Computed values

Q: What does DFT-r2SCAN give for rhombohedral Nb3WS6 [R3, #146]?
A: The E_f is -0.98 eV atom⁻¹.

Task: estimate the PET-OMAD-S (machine-learned potential) result for rhombohedral In6AlAs7 [R3m, #160].
Answer: elastic tensor component C44 22.18 GPa, polycrystalline Poisson's ratio ν (Hill average) 0.297, Vickers hardness (empirical model) 3.885 GPa, polycrystalline longitudinal elastic wave velocity vl 4.082 km/s, aggregate shear-wave velocity VS 2.192 km/s and Debye temperature derived from elastic moduli 241.5 K

Task: estimate the DFT (LDA) result for tetragonal InSnBi [I4mm, #107] (remark: doubtful: it includes the strain energy of another functional's geometry).
Answer: E_f 0.06 eV atom⁻¹

Q: What does DFT-r2SCAN give for orthorhombic EuPtAl2 [Cmcm, #63]?
A: The E_f is -0.95 eV atom⁻¹.

Q: What does DFT-r2SCAN give for trigonal Ti2CoPd2Si4 [P-3m1, #164] (+0.8% uniaxial strain along [11-20])?
A: The DOS near EF (about ±0.2 eV) is 0.587 states/eV per atom, the energy relative to the unstrained structure is 0.455 meV per atom and the uniaxial normal stress (compression negative) is 1.018 GPa.

Task: estimate the DFT-PBEsol result for rhombohedral PbTl2Se2O8 [R-3m, #166].
Answer: E_f -0.91 eV atom⁻¹

Q: What does HSE12s give for rhombohedral Sc4PtNi2Ga [R-3m, #166]?
A: The DOS near EF (about ±0.2 eV) is 0.491 states/eV per atom.

Q: What does DFT-HSE06 give for NaLiBeGeSe4 [I-4] (+1% uniaxial strain along [001])?
A: The average lateral strain is -0.341 %.

Q: What does DFT-HSE06 give for BN [Fmm2] (+3% shear strain between [100] and [010]) (remark: doubtful: the k-points may have missed a band edge, or a crossing of bands)?
A: The calculated minimum direct energy gap is 5.885 eV.
Experiment gives BN (hexagonal (h-BN), P63/mmc) a smallest direct gap of 6.45 eV (film, doped, 300 K, photocurrent excitation spectroscopy).

Q: What does rev-vdW-DF2 give for CH7N7O4 [Pc] (remark: doubtful)?
A: The electron effective mass is 6.06 m₀.

Task: estimate the LAK result for tetragonal Ag4CuAuV2Te8 [I-4m2, #119].
Answer: calculated bandgap energy 0.73 eV

Q: What does DFT-HSE06 give for RbKBa2Sb2 [P-6m2] (on the lattice of CsKBa2Sb2)?
A: The calculated bandgap energy is 0.91 eV.

Q: What does PBEsol+DMFT give for tetragonal Tl2NbBr2I4 [I4/mmm, #139]?
A: The largest lasting magnetic moment of any d shell in the paramagnetic regime is 0.981 Bohr magnetons and the largest instantaneous d-shell moment m_inst is 1.734 Bohr magnetons.

Q: What does DFT-r2SCAN give for rhombohedral Mg2RhAl3 [R-3m, #166] (at 20 GPa)?
A: The change in cell volume is -13.74 %.

Task: estimate the DFT-PBEsol result for orthorhombic Pt3Ni2CuAl6 [Cmmm, #65] (-2.25% biaxial strain in the (001) plane).
Answer: DOS near EF (about ±0.4 eV) 0.367 states/eV per atom, energy relative to the unstrained structure 2.610 meV per atom and average in-plane stress (tensile positive) -1.554 GPa

Task: estimate the r2SCAN+SOC result for Ti3Mo2Al [P4/mmm] (at 12 GPa).
Answer: cell volume per atom 14.9 A^3/atom